First-principles data

At the r2SCAN+D4 level, cubic LaAlO3 (Pm-3m) (+0.8% biaxial strain in the (001) plane) (remark: doubtful) shows a harmonic mean of the directional hole effective masses of 0.910 m_e.

According to r2SCAN+rVV10, Li2MnCoP2 (P-4m2) has a bulk modulus of 86 GPa.

At the PET-OMAD-S (machine-learned potential) level, YNi4B (P6/mmm, #191) (+2.4% biaxial strain in the (10-10) plane) shows an E_strained − E_unstrained of 12.60 meV atom⁻¹ and a mean in-plane normal stress in the tension-positive convention of 6.911 GPa.

According to PBE, InAlN2 (Pna21) (+2% uniaxial strain along [010], other dimensions held) has an electron band mass of 0.17 m_e.

At the AM05 level, Heusler MgNi2In (-0.75% biaxial strain in the (001) plane) shows a mean atomic volume of 14.1 Å³ per atom.

According to PBE, Ga4Sb3Bi (P-4m2) (on the lattice of Ga4As3Bi) has an average nearest-neighbor distance of 2.558 Å and an average Sb-site bond length (4 nearest neighbors) of 2.552 Å.

At the PBE+D3(BJ) level, KLi2F3 (Immm, #71) (at 4.5 GPa) (remark: doubtful) shows a harmonic mean of the directional hole effective masses of 3.046 m_e.

According to SCAN, Li3La (Fm-3m, #225) has a density of states N(E) averaged over approximately EF ± 0.2 eV of 1.081 states/eV per atom and a mean magnitude of the group velocity on the Fermi surface of 2.359 10⁵ m/s.

According to MACE-MPA-0 (machine-learned potential), Hf3Zr2TiN6 (Cm, #8) (remark: without LO-TO splitting) has a highest optical phonon frequency at Γ of 515 cm^-1.

At the PBE level, CoCuAl3 (I4mm) (+1% biaxial strain in the (001) plane) shows a mean atomic volume of 13.4 Å³ per atom.

According to PBEsol, Sr6CN2Te (P4/mmm, #123) (at 3 GPa) has a mean atomic volume of 23.9 Å³ per atom.

According to HSE06@PBE, Be10ZnCdO12 (P1) (+3% biaxial strain in the (010) plane) has a computed band gap Eg of 4.70 eV.

In experiments on InS (Pnnm), the band gap is 2.11 eV (orthorhombic, single crystal, 10 K, optical absorption). According to PBEsol, orthorhombic InS (started as P21/c) has a computed band gap Eg of 0.84 eV.

At the HSE06+D3(BJ) level, Ag2MgHgAs2S6 (P1, #1) (+1.5% uniaxial strain along [100]) shows a computed lowest direct bandgap of 2.531 eV.

At the LDA level, MnFeNi6 (P4/mmm, #123) (-1.2% biaxial strain in the (001) plane) shows a density of states N(E) averaged over approximately EF ± 0.2 eV of 0.893 states/eV per atom, a spin polarization ratio near the Fermi energy of -16.29 % and a largest on-site spin moment of 2.884 Bohr magnetons.

According to PBE, CoNiTi2O6 (R3, #146) has a lattice constant a of 5.076 Å, a cell length c of 13.89 Å, a volumetric mass density of 4.972 g/cm³, an average nearest-neighbor distance of 1.919 Å, a smallest first-neighbour distance of nickel of 2.060 Å and a distance from Ni to its farthest first-shell neighbor of 2.101 Å.

At the PBE level, Ti2Si3C5 (R3m, #160) shows an electron band mass of 0.85 m_e.

At the PBE level, Sn2SbIn (Fm-3m, #225) shows a mean atomic volume of 28.1 Å³ per atom.

At the PBEsol level, In2GaAs3 (P3m1) shows a lattice constant a of 4.205 Å, a cell length c of 10.33 Å, a volumetric mass density of 5.503 g/cm³, an average nearest-neighbor distance of 2.542 Å, a smallest first-neighbour distance of indium of 2.602 Å and a distance from In to its farthest first-shell neighbor of 2.637 Å.

According to BLYP, TaVO5 (P2/m, #10) (at 10 GPa) (remark: doubtful) has an electron band mass of 0.70 m_e.

At the PBEsol+D3(BJ) level, β-GaS (P63/mmc) (+3% biaxial strain in the (0001) plane, other dimensions held) shows a lowest zone-centre optic mode frequency (negative when imaginary) of 24.83 cm^-1.

At the PBE level, Y10NiIn3 (P63/mmc) shows a mean atomic volume of 28.7 Å³ per atom.

At the PBEsol level, Sc3BN4 (Pm, #6) (at 6 GPa) shows a mean atomic volume of 11.4 Å³ per atom.

At the GFN1-xTB (tight binding) level, luzonite-type InGa3As4 shows a mean atomic volume of 24.3 Å³ per atom.

According to PET-OMat-S (machine-learned potential), PdNiSi2 (P2_1/m, #11) has a mean atomic volume of 13.6 Å³ per atom.

According to BLYP, Ag3BS3 (R-3c, #167) (remark: doubtful: it includes the strain energy of another functional's geometry) has a heat of formation of -0.20 eV per atom.

At the LDA level, HfReS2Se2 (P3m1) shows a density of states N(E) averaged over approximately EF ± 0.2 eV of 0.517 states/eV per atom.

Experimentally, GeBi4Te7 (P-3m1) has a formation enthalpy of -0.165 eV/atom (quantitative DTA). According to PBEsol, GeBi4Te7 (P-3m1, #164) (remark: doubtful: it includes the strain energy of another functional's geometry) has a heat of formation of -0.21 eV per atom.

According to r2SCAN, RbAlSiO4 (P63) (on the lattice of KAlSiO4) has a computed lowest direct bandgap of 5.545 eV.

At the AM05 level, SnGeTe2 (P4/mmm) shows a mean atomic volume of 28.6 Å³ per atom.

At the LDA level, HfCo2 (Fd-3m, #227) (at 3 GPa) shows a density of states N(E) averaged over approximately EF ± 0.2 eV of 1.239 states/eV per atom.

At the PBE level, Ta2O5 (Cmmm, #65) (-2% uniaxial strain along [010]) shows a distance from Ta to its farthest first-shell neighbor of 2.184 Å and a mean lateral strain ε_lat of 0.569 %.